Task: estimate the HSE06 result for tetragonal LiAg2TaSe4 (I-4) (-3% [100] uniaxial strain).
Answer: theoretical direct band gap 2.493 eV, E_strained − E_unstrained 1.905 meV per atom and uniaxial stress (tension positive) -0.723 GPa

In experiments on unstrained WO3 (P21/c), the volume is 13.22 Å³/atom (diffraction).
Q: What does r2SCAN give for orthorhombic WO3 (tungsten(VI) oxide) (Pbcn) (-2% (001) biaxial strain)?
A: The volume per atom is 13 Å³ per atom.

Q: What does HSE06 give for hexagonal Ti4GaSn (P-6m2) (+1% (0001) biaxial strain)?
A: The density of states within about 0.2 eV of the Fermi energy is 0.543 states/eV per atom.

Task: estimate the PBEsol result for tetragonal HfSiO4 (hafnium orthosilicate) (I4_1/amd) (+1.5% [110] uniaxial strain, lateral dimensions fixed) (remark: doubtful).
Answer: me* 1.64 m0

Task: estimate the r2SCAN result for monoclinic Ba4PbSeI2 (P2/m) (-4.5% (001) biaxial strain).
Answer: cell length a 8.137 Å, unit-cell parameter b 4.780 Å, unit-cell parameter c 9.127 Å, density ρ 5.357 g cm⁻³, nearest-neighbor distance averaged over all atoms 3.385 Å and shortest center-to-vertex distance in the Pb coordination polyhedron 3.319 Å

Q: What does r2SCAN give for Mg4Bi3SbO14 (C2/m)?
A: The formation enthalpy is -1.7 eV atom⁻¹.

Q: What does PBEsol give for tetragonal NbW4Mo5 (P4/mmm) (remark: doubtful)?
A: The density of states within about 0.2 eV of the Fermi energy is 0.601 states/eV per atom.

Q: What does BEEF-vdW give for orthorhombic MgCrGaO4 (Imma) (remark: not the ground state; doubtful: it includes the strain energy of another functional's geometry)?
A: The formation enthalpy is -2.2 eV atom⁻¹.

Task: estimate the r2SCAN result for orthorhombic ordered AlP0.875As0.125 (Fmm2).
Answer: volume per atom 21 Å³ per atom

As measured, VO (Fm-3m) has a formation enthalpy of -100 kcal/mol (298 K).
Task: estimate the revTPSS result for rhombohedral VO (vanadium monoxide) (R-3m) (starting from the C2/m structure).
Answer: formation enthalpy -1.7 eV atom⁻¹

Q: What does PBEsol give for Cd2Sn2ZnSe5 (R3m) (at 3 GPa)?
A: The volume per atom is 22 Å³ per atom.

Q: What does SevenNet-l3i5 (machine-learned potential) give for rhombohedral IrRu6 (R-3m)?
A: The GH is 101.9 GPa, the E_VRH is 277.5 GPa, the elastic modulus C11 is 501.4 GPa, the elastic modulus C12 is 269.2 GPa, the elastic modulus C13 is 233.8 GPa and the elastic modulus C33 is 529.0 GPa.